First-principles data

1. Ir3Au [I4/mmm]: MACE-MPA-0 (machine-learned potential) bulk modulus 302 GPa
2. Pd7Ge [Fm-3m], (001) in-plane biaxial strain of +1.2%: optB88-vdW density of states within about 0.2 eV of the Fermi level 1.305 states/eV per atom
3. Sc3S2 [R-3m], (10-10) in-plane biaxial strain of -1.5%: r2SCAN strain normal to the (10-10) plane 1.066 %
4. Cs2RbCrF6 [Fm-3m]: LDA+U bulk modulus 49 GPa
5. RbFeO6I [P312]: SCAN net magnetic moment 0.2 μB per atom
6. TiIrGe [P-6m2]: LAK (remark: doubtful: it includes the strain energy of another functional's geometry) energy relative to the Pnma structure 42.12 meV/atom
7. HfZr3Ni2Ge2Si2 [Cm], (010) in-plane biaxial strain of -4.5%: r2SCAN volume 15 Å³ per atom
8. perovskite-type LaRh3B: PBEsol lattice constant a 4.224 Å, density 10.10 g/cm³, mean distance to the nearest neighbour 2.287 Å [expt.: a = 4.252 Å (cubic perovskite, 300 K, powder XRD)]
9. CO2 [P42/mnm]: SevenNet-l3i5+D3(BJ) (machine-learned potential) volume 14 Å³ per atom [expt.: CO2 (Pa-3): volume = 14.82 Å³/atom (150 K, diffraction)]
10. Sr2IrO4 [P2/m]: r2SCAN net magnetic moment 0.1 μB per atom [expt.: Sr2IrO4 (K2NiF4 type): saturation moment per atom = 0.02 μB (in a saturating field, weak ferromagnetism of canted antiferromagnet, isothermal magnetisation)]
11. C20H17ClN2O4 [P1], at 2 GPa: optB88-vdW (remark: doubtful) hole mass (harmonic mean over directions) 3.029 m_e
12. MnBGe [P21/m]: HSE06 volume 11 Å³ per atom
13. Ba3PbO4 [Amm2]: mTASK median energy of the optical transitions 9.306 eV
14. HfIn2F8 [C2/m]: r2SCAN theoretical band gap 3.9 eV
15. Ta2MnRu3 [P4/mmm]: mBEEF net magnetic moment 0.8 μB per atom
16. Ge6S2SeTe3 [C2/m]: r2SCAN formation energy 0.0 eV per atom
17. Ni4SnSiO8 [F-43m], parallel spin alignment: HSE06 net magnetic moment 0.6 μB per atom
18. LiHg2TlO4 [I-42m]: HSE06 theoretical smallest direct gap 0.491 eV
19. Rb2SiSb2 [Ibam], (010) in-plane biaxial strain of +1%: PBEsol energy relative to the unstrained cell 1.042 meV/atom, mean in-plane stress, positive in tension 0.428 GPa
20. GeCl2F [I4/mmm]: GW (G0W0@HSE06) theoretical band gap 3.2 eV
21. Zr3TiSe8 [Cmmm], -1.5% [010] uniaxial strain: sX-LDA theoretical smallest direct gap 0.203 eV
22. Ti2TaCu6 [P6/mmm]: vdW-DF-cx density of states within about 0.2 eV of the Fermi level 0.503 states/eV per atom
23. Au2AsBi [I-42d]: PBEsol density of states within about 0.2 eV of the Fermi level 0.501 states/eV per atom
24. Mg2ZnO3 [P21/m]: HSE06 (remark: doubtful: it includes the strain energy of another functional's geometry) formation energy -2.4 eV per atom
25. AlGaO3 [C2/c]: PBEsol volume 10 Å³ per atom
26. Mg2Zn2S3Te [R3m]: TASK mean electron effective mass 0.27 electron masses
27. Ta2NbSbO10 [Pm], (010) in-plane biaxial strain of +4.5%: PBE0@PBE theoretical smallest direct gap 4.390 eV
28. Ta4Ga3Al [Pmm2]: HISS+SOC volume 16 Å³ per atom
29. Fe3Al2 [Fdd2], -2.4% (010) biaxial strain, out-of-plane dimension fixed: PBEsol net magnetic moment 1.1 μB per atom
30. MgCdZnHgTe4 [Pmm2]: HSE06 theoretical smallest direct gap 1.552 eV
31. TaPCl [Cm], (001) in-plane biaxial strain of +2%: HSE06+D3(BJ) theoretical band gap 0.0 eV
32. Mg2Hg3Se5 [I-4m2]: PBEsol shear modulus (Hill average) 14.39 GPa, Young's modulus (Hill average) 39.34 GPa, elastic constant C11 75.81 GPa, elastic constant C12 31.72 GPa, elastic constant C13 43.56 GPa